{"formula": "CrWO2Cl4", "sg": "C2/m", "xc": "r2SCAN+U+rVV10", "volume per atom [Å^3/atom]": 19.0}
{"formula": "Mg2ZrCrC2N2", "sg": "P63/mmc", "xc": "r2SCAN meta-GGA", "volume per atom [Å^3/atom]": 10.8}
{"formula": "MgInSi", "sg": "P-3m1", "xc": "r2SCAN meta-GGA", "volume per atom [Å^3/atom]": 24.2}
{"formula": "LiBe2AlO4", "sg": "I-4", "xc": "r2SCAN meta-GGA", "volume per atom [Å^3/atom]": 8.1}
{"formula": "SbAsSe4", "sg": "C2", "xc": "r2SCAN+rVV10", "volume per atom [Å^3/atom]": 26.9}
{"formula": "V3MnC2", "sg": "Pc", "xc": "r2SCAN meta-GGA", "volume per atom [Å^3/atom]": 10.7}
{"formula": "Zn2PdIrS5", "sg": "Pm", "xc": "r2SCAN+rVV10", "volume per atom [Å^3/atom]": 18.3}
{"formula": "MgPdBi2", "sg": "Pmn21", "xc": "r2SCAN+rVV10", "volume per atom [Å^3/atom]": 25.2}
{"formula": "NbFe2Rh3", "sg": "P4mm", "xc": "r2SCAN meta-GGA", "volume per atom [Å^3/atom]": 13.7}
{"formula": "K2TiSi3O9", "sg": "P63/m", "experimental value": "volume = 13.14 Å³/atom (diffraction)", "xc": "r2SCAN meta-GGA", "volume per atom [Å^3/atom]": 13.2}
{"formula": "Ag2HfIrO5", "sg": "P21/c", "xc": "r2SCAN meta-GGA", "volume per atom [Å^3/atom]": 12.3}
{"formula": "FrAcPo2", "sg": "P63/mmc", "xc": "r2SCAN+rVV10", "volume per atom [Å^3/atom]": 49.1}
{"formula": "RhZrTe4", "sg": "P21/m", "xc": "r2SCAN+rVV10", "volume per atom [Å^3/atom]": 27.8}
{"formula": "MgIn", "sg": "I41/a", "experimental value": "MgIn (P4/mmm): volume = 23.03 Å³/atom (diffraction)", "xc": "r2SCAN meta-GGA", "volume per atom [Å^3/atom]": 23.9}
{"formula": "SnMo2O5", "sg": "Cc", "xc": "r2SCAN+rVV10", "volume per atom [Å^3/atom]": 13.5}
{"formula": "RhSbTe2S", "sg": "Pnma", "xc": "vdW-DF3-opt2", "volume per atom [Å^3/atom]": 24.4}
{"formula": "LaMnHfO5", "sg": "P21", "xc": "r2SCAN+U", "volume per atom [Å^3/atom]": 13.2}
{"formula": "KTlBr4", "sg": "I41/a", "xc": "r2SCAN+rVV10", "volume per atom [Å^3/atom]": 34.8}
{"formula": "FeVO2(OH)2", "sg": "Pm", "xc": "r2SCAN+U", "volume per atom [Å^3/atom]": 8.3}
{"formula": "CoV2O5", "sg": "C2/c", "xc": "r2SCAN+U", "volume per atom [Å^3/atom]": 12.1}
{"formula": "CuZr2O5", "sg": "C2", "xc": "r2SCAN meta-GGA", "volume per atom [Å^3/atom]": 11.4}
{"formula": "Ca4MgNiSi2", "sg": "I4/mcm", "xc": "r2SCAN meta-GGA", "volume per atom [Å^3/atom]": 22.9}
{"formula": "CaSiAs2S6", "sg": "P1", "xc": "r2SCAN meta-GGA", "volume per atom [Å^3/atom]": 28.8}
{"formula": "Ti5NiN", "sg": "Pnma", "xc": "r2SCAN meta-GGA", "volume per atom [Å^3/atom]": 14.5}
{"formula": "Tc4Os3Al", "sg": "C2/m", "xc": "r2SCAN meta-GGA", "volume per atom [Å^3/atom]": 14.1}
{"formula": "Ta4Ge", "sg": "Pmn21", "xc": "r2SCAN meta-GGA", "volume per atom [Å^3/atom]": 17.4}
{"formula": "CaMn2Co5", "sg": "P63/mmc", "xc": "r2SCAN meta-GGA", "volume per atom [Å^3/atom]": 14.1}
{"formula": "Rh2Sn6Ge", "sg": "Pcca", "xc": "r2SCAN meta-GGA", "volume per atom [Å^3/atom]": 22.1}
{"formula": "CoSn2Si2", "sg": "P-3m1", "xc": "r2SCAN meta-GGA", "volume per atom [Å^3/atom]": 22.4}
{"formula": "KNaTiF6", "sg": "Pna21", "xc": "r2SCAN+rVV10", "volume per atom [Å^3/atom]": 14.6}
{"formula": "Cu2Cd3O5", "sg": "C2/c", "xc": "r2SCAN+U", "volume per atom [Å^3/atom]": 11.9}
{"formula": "InC", "sg": "Pma2", "xc": "r2SCAN+rVV10", "volume per atom [Å^3/atom]": 17.5}